Q: What does r2SCAN give for Pd2Pt5Al [Pbam]?
A: The Pd 4d projected DOS at the Fermi level (states/eV per Pd atom) is 1.28, the Pt 5d projected DOS at the Fermi level (states/eV per Pt atom) is 1.19 and the Al 3p projected DOS at the Fermi level (states/eV per Al atom) is 0.12.

Q: What does r2SCAN give for La2Ta2O5Se2 [I4/mmm, tetragonal]?
A: The DOS(EF) is 0.28 per eV per atom.

Q: What does r2SCAN+rVV10 give for Cs2NpS2Cl2 [I4/mmm, tetragonal]?
A: The Cs 5p electron count per atom (filled states) is 6.0, the centroid of the occupied Cs 5p PDOS (E_VBM = 0) is -7.95 eV, the Np 6d electron count per atom (filled states) is 2.3, the Np 5f electron count per atom (filled states) is 3.9, the centroid of the occupied Np 5f PDOS (E_VBM = 0) is -0.94 eV and the S 3p electron count per atom (filled states) is 4.7.

Q: What does r2SCAN+SOC give for KNaO [P4/nmm, tetragonal]?
A: The energy separation of the spin-split valence bands is 0.00 meV, the valence-band spin-splitting strength αv is 0.00 eV Å, the conduction-band spin splitting Δc is 0.00 meV and the spin-splitting coefficient αCB is 0.00 eV Å.

Q: What does r2SCAN give for 193Ir Mössbauer spectroscopy of NiAlIrO6 [P-31c, trigonal]?
A: The Ir isomer shift relative to Ir metal is 1.20 mm/s.

Task: estimate the r2SCAN+rVV10 result for Cu2CdSnTe3S [Cm].
Answer: EFG Vzz (Cu) -2.00 ×10²¹ V/m², asymmetry parameter η of the Cu EFG tensor 0.33, Cu NQCC (absolute value) 10.7 MHz, position of the highest-frequency peak in the copper NQR spectrum 5.43 MHz, EFG Vzz (Cd) -1.40 ×10²¹ V/m² and asymmetry parameter η of the Cd EFG tensor 0.01

Task: estimate the r2SCAN result for TaNb2Ge6 [C222, orthorhombic].
Answer: interband imaginary permittivity ε″ at 0.5 eV 37, interband imaginary permittivity ε″ at 0.75 eV 25, interband imaginary permittivity ε″ at 1 eV 29, interband imaginary permittivity ε″ at 1.25 eV 22, interband imaginary permittivity ε″ at 1.5 eV 19 and interband imaginary permittivity ε″ at 2 eV 36

Q: What does r2SCAN give for ScV6Sn4 [R-3m]?
A: The Sc 3d electron count per atom (filled states) is 2.0, the occupied Sc 3d band center relative to the Fermi level is -1.83 eV, the V 3d electron count per atom (filled states) is 4.0, the occupied V 3d band center relative to the Fermi level is -1.55 eV, the Sn 5s electron count per atom (filled states) is 1.4 and the occupied Sn 5s band center relative to the Fermi level is -8.11 eV.

Q: What does r2SCAN give for LiHSeO3 [P212121]?
A: The average partial charge on lithium by Bader partitioning is 0.91 e, the average partial charge on hydrogen by Bader partitioning is 0.64 e, the average partial charge on selenium by Bader partitioning is 2.08 e and the average partial charge on oxygen by Bader partitioning is -1.21 e.

Q: What does r2SCAN give for Dy5Ni2Sb [I4/mcm, tetragonal]?
A: The ε′(633 nm) is -2.1 and the ε2 at 633 nm is 17.

Q: What does r2SCAN give for Pa2PuS3 [C2/m, monoclinic]?
A: The atomic volume is 21.4 Å^3/atom.

Task: estimate the r2SCAN result for RuPdGa2 [P4/mmm].
Answer: EFG Vzz (Ru) 0.59 ×10²¹ V/m², asymmetry parameter η of the Ru EFG tensor 0.00, Ru NQCC (absolute value) 6.51 MHz, position of the highest-frequency peak in the ruthenium NQR spectrum 1.95 MHz, EFG Vzz (Pd) 5.50 ×10²¹ V/m² and asymmetry parameter η of the Pd EFG tensor 0.00

Task: estimate the r2SCAN+rVV10 result for CaLaAgTe2Se [Cmcm, orthorhombic].
Answer: average volume of silver atoms by Bader partitioning 21.9 Å³, average volume of calcium atoms by Bader partitioning 15.5 Å³, average volume of lanthanum atoms by Bader partitioning 22.2 Å³, average volume of tellurium atoms by Bader partitioning 41.4 Å³ and average volume of selenium atoms by Bader partitioning 31.9 Å³

Task: estimate the r2SCAN result for CsFePaN3 [P21/m, monoclinic].
Answer: formation enthalpy -0.91 eV per atom

Q: What does r2SCAN+rVV10 give for Tl2ReI2Br4 [C2/m]?
A: The electron effective mass mn* (density of states) is 1.5 mₑ, the effective density of states for electrons at T = 300 K is 4.4e+19 per cm³, the ΔE to next CB (same spin) is 0.09 eV, the hole mass is 3.0 mₑ, the mh* (DOS) is 4.1 mₑ and the Nv at 300 K is 2.1e+20 per cm³.

Q: What does r2SCAN give for Pb2BrF3 [C2/m, monoclinic]?
A: The E above hull is 16 meV per atom, the atomization energy per atom is 3.80 eV per atom, the ρ_calc is 7.44 g cm⁻³ and the SOC-corrected formation energy is -2.078 eV per atom.

Q: What does r2SCAN give for Ti2PdPt2 [P4/mbm]?
A: The average volume of titanium atoms by Bader partitioning is 9.4 Å³, the average volume of palladium atoms by Bader partitioning is 19.2 Å³ and the average volume of platinum atoms by Bader partitioning is 21.0 Å³.

Q: What does r2SCAN give for Ca4AuIn3 [P4/mmm, tetragonal]?
A: The 400–700 nm absorption cross section per volume of a sphere in water in the small-particle limit is 30 μm²/μm³ and the 700–1350 nm absorption cross section per volume of a sphere in water in the small-particle limit is 5.3 μm²/μm³.

Q: What does r2SCAN give for Sc5NiCu4 [P4/mmm, tetragonal]?
A: The Sc 3d projected DOS at the Fermi level (states/eV per Sc atom) is 0.71, the Ni 3d projected DOS at the Fermi level (states/eV per Ni atom) is 0.42 and the Cu 3d projected DOS at the Fermi level (states/eV per Cu atom) is 0.10.

Task: estimate the r2SCAN result for MoAlSb [I4mm, tetragonal].
Answer: ε′(633 nm) 35 and ε2 at 633 nm 15

Q: What does r2SCAN+SOC give for C2H12Br4HgN2O [P21/m, monoclinic]?
A: The r2SCAN gap with SOC is 2.76 eV.

Task: estimate the r2SCAN+SOC result for Ni2MnIn [Fm-3m, cubic].
Answer: spin magnetization 1.04 T
Experimentally, it has a saturation moment per atom of 1.1 μB (powder, ground-state spontaneous magnetisation).

Q: What does r2SCAN give for Co3Si [P63/mmc, hexagonal]?
A: The interband imaginary permittivity ε″ at 0.5 eV is 52, the interband imaginary permittivity ε″ at 0.75 eV is 49, the interband imaginary permittivity ε″ at 1 eV is 46, the interband imaginary permittivity ε″ at 1.25 eV is 43, the interband imaginary permittivity ε″ at 1.5 eV is 37 and the interband imaginary permittivity ε″ at 2 eV is 23.

Task: estimate the r2SCAN+rVV10 result for Y6Sn2TeSe3 [C2/m, monoclinic].
Answer: ε′(633 nm) 4.8 and ε2 at 633 nm 10